Simulation summary

1. Mo2SSe2Te in #12, sheet, 1 layer: LDA (remark: doubtful) electron affinity 3.76 eV
2. Zn2Sn2PSb3 in #5: r²SCAN hole mass (harmonic mean over directions) 0.062 m_e
3. chalcopyrite AgAlS2 in I-42d: r²SCAN bulk modulus 71 GPa
4. platinum diselenide (PtSe2) in #166, sheet, 2 layers: MS-PBEl computed band gap 1.06 eV [experiment: PtSe2 (layered 1T, P-3m1): band gap = 0.6 eV (few layers, 2 layers, scanning tunneling spectroscopy)]
5. stannite-type copper zinc tin sulfide: AK13 computed gap between filled and empty levels 0.681 eV
6. Ga2PSb in C2/m: r²SCAN formation energy 0.01 eV/atom
7. Zr3TiS4Se4, sheet: rev-vdW-DF2 (remark: doubtful: it includes the strain energy of another functional's geometry) energy of mixing from TiSSe and ZrSSe as such sheets 16.27 meV/atom
8. orthorhombic lanthanum tantalate, Sn_Ta center, 1 in 4: GAM computed widest gap near the Fermi level 2.599 eV, computed gap between filled and empty levels 0.223 eV
9. CaMgAuIn(010) surface in #36, 5.2 Å film: r²SCAN work function 2.87 eV
10. Au5Zn2(001) surface in #15, 11.0 Å film: HSE06 work function 4.68 eV
11. PbN3Br in Pnma, (010) surface, 4.2 Å film: HISS computed band gap 4.20 eV
12. MgHg3SeTe3(11-20) surface in #160, 6.8 Å film: PET-OMAD-S (machine-learned potential) surface energy 0.22 J/m2
13. RuTlF6(11-20) surface in #166, 11.5 Å film: LDA (remark: doubtful: it includes the strain energy of another functional's geometry) surface energy 0.22 J/m2
14. Sc2AsSe in #123, V_Se[0] center, 32-atom cell: BEEF-vdW density of states within about 0.4 eV of the Fermi level 0.448 states/eV per atom
15. LaRhSi2 in P21/m, (100) surface, 8.8 Å film: r²SCAN work function 2.74 eV
16. MgCdSe2 in Cm, (010) surface, 10.6 Å film: PET-OMat-S+D3(BJ) (machine-learned potential) surface energy 0.55 J/m2
17. SrPdIn2Ga2 in #36: PET-OMat-S (machine-learned potential) volume 23.1 Å³/atom
18. In6AlP5Sb2 in #160, V_In[0] center (site 1 of 6), 42-atom cell, from the pure elements: r²SCAN (remark: doubtful) formation energy 1.93 eV
19. RbLiHgF6(11-20) surface in #149, 10.8 Å film: GGA-PBEsol computed smallest direct gap 0.218 eV
20. Y5NiSe4(110) surface in #87, 12.6 Å film: HLE17 density of states within about 0.2 eV of the Fermi level 0.863 states/eV per atom
21. Ti6Ga2C in #123: HSEsol density of states within about 0.4 eV of the Fermi level 0.671 states/eV per atom
22. titanium ditelluride (TiTe2) in #186, Bi_Te center (site 1 of 2), 1 in 16: r2SCAN+D3(BJ) density of states within about 0.4 eV of the Fermi level 0.452 states/eV per atom
23. SbSeCl in #166, sheet, 1 layer: r2SCAN+D3(BJ) electron effective mass 0.21 m_e
24. FeNb2S6, P substituting for S (site 1 of 3) in a sheet, 1 in 18: r²SCAN (remark: doubtful: the cell's symmetry or starting geometry may have kept it from a lower structure) work function 5.75 eV